First-principles data

rocksalt ScN (space group Fm-3m) by PET-OMat-S (machine-learned potential) -> K0 196 GPa [measured: bulk modulus = 221 GPa (powder, synchrotron XRD in a diamond anvil cell to 53.9 GPa)]
Co3Fe (space group R-3m) by CHGNet 0.3.0 (machine-learned potential) -> atomic volume 11 Å^3/atom
Zn2SSe (space group P3m1) by r²SCAN -> unit-cell parameter a 3.905 angstrom, unit-cell edge length c 25.58 angstrom, mass per unit volume 4.754 g/cm^3, average nearest-neighbor distance ⟨dNN⟩ 2.367 angstrom, d_min(Zn–first shell) 2.328 angstrom, longest Zn bond length in the first coordination shell 2.461 angstrom
TiCl4 (space group P2/c), biaxially strained by -2.4% in the (001) plane by rev-vdW-DF2 -> atomic volume 24 Å^3/atom [measured: unstrained TiCl4 (P21/c): volume = 29.62 Å³/atom (150 K, diffraction)]
MnCo2Ge (space group Fm-3m) by SevenNet-l3i5 (machine-learned potential) -> atomic volume 12 Å^3/atom
WHfO4 (space group P21) by PBE -> E_form -2.5 eV atom⁻¹
TiAl2Ba3O8 (space group Cm), biaxially strained by +1% in the (001) plane by PBEsol -> unit-cell parameter a 14.42 angstrom, unit-cell edge length b 3.863 angstrom, unit-cell edge length c 7.794 angstrom, mass per unit volume 5.154 g/cm^3, average nearest-neighbor distance ⟨dNN⟩ 1.982 angstrom, d_min(O–first shell) 1.766 angstrom
Al2PAs (space group P213) by PET-OMAD-S (machine-learned potential) -> atomic volume 20 Å^3/atom
In2Sc5N7 (space group I4/mmm), biaxially strained by -2.25% in the (001) plane by PBEsol -> ε⊥ (normal to the (001) plane) 1.620 %
AlGa5N6 (space group Cm) by PBE -> E_form -0.6 eV atom⁻¹
Co3Ni (space group P2/m) by EAM (force field) -> atomic volume 11 Å^3/atom
BaMnSO2 (space group P4/mmm), on the lattice of SrMnSO2 by LDA (remark: doubtful: the average over energy may be far from the value at the Fermi level itself, and can even change the other way) -> density of states within about 0.4 eV of the Fermi energy 0.402 states/eV per atom
InP, -4.5% biaxial strain in (001), no Poisson relaxation by PBE (remark: without LO-TO splitting) -> ω_max(Γ) 325 1/cm [measured: unstrained InP (zincblende, F-43m): highest zone-centre phonon = 308.2 cm⁻¹ (4.2 K, quoted from earlier work)]
Ca3GeN (space group Pm-3m) by PBE -> atomic volume 22 Å^3/atom [measured: volume = 21.53 Å³/atom (diffraction)]
NbSn2InO6 (space group P4/mmm) by PBE -> CBM effective mass 0.43 m0
Ti3Si5C8 (space group P-4), in the unit cell of Zr3Si5C8 by r²SCAN -> theoretical band gap 1.4 eV
GaIn4BAs6 (space group Cm) by PET-OMAD-S (machine-learned potential) -> polycrystalline shear modulus in the Voigt-Reuss-Hill approximation 29.15 GPa, E_VRH 75.50 GPa, Poisson's ratio (Hill) 0.295, Vickers hardness (empirical model) 4.402 GPa, longitudinal sound speed in the polycrystalline material 4.235 km/s, transverse acoustic velocity vT in polycrystalline form 2.284 km/s
Sr2GaAl2Ge (space group Pmm2) by PET-OMat-S (machine-learned potential) -> polycrystalline shear modulus in the Voigt-Reuss-Hill approximation 35.50 GPa, E_VRH 83.99 GPa
GaInBa2O4F2 (space group I4/mmm) by LDA (remark: doubtful) -> hole conductivity effective mass (directional harmonic mean) 0.991 m0
AgMg (space group Pm-3m), in the unit cell of MgPd by PBE -> average nearest-neighbor distance ⟨dNN⟩ 2.761 angstrom, mean bond length between the Ag site and its 8 nearest neighbours 2.761 angstrom
IrRuO4 (space group P-421m), biaxially strained by +1.5% in the (110) plane by BLYP -> density of states within about 0.4 eV of the Fermi energy 0.497 states/eV per atom
wurtzite InSb by PBEsol -> polycrystalline shear modulus in the Voigt-Reuss-Hill approximation 20.21 GPa, E_VRH 52.39 GPa, elastic stiffness coefficient c11 71.84 GPa, elastic stiffness coefficient c12 31.66 GPa, elastic stiffness coefficient c13 23.42 GPa, elastic stiffness coefficient c33 84.98 GPa [measured: InSb (F-43m): shear modulus = 23 GPa (isotropic average); InSb (zincblende, F-43m): Young's modulus = 61.9 GPa (isotropic polycrystal average)]
AlGaAs2 (space group P3m1), biaxially strained by +1% in the (0001) plane by GFN1-xTB (tight binding) -> minimum optical phonon frequency ω_min at the Γ point (imaginary modes negative) 44.32 1/cm
Zr2CAl MAX phase by MACE-MPA-0 (machine-learned potential) -> atomic volume 17 Å^3/atom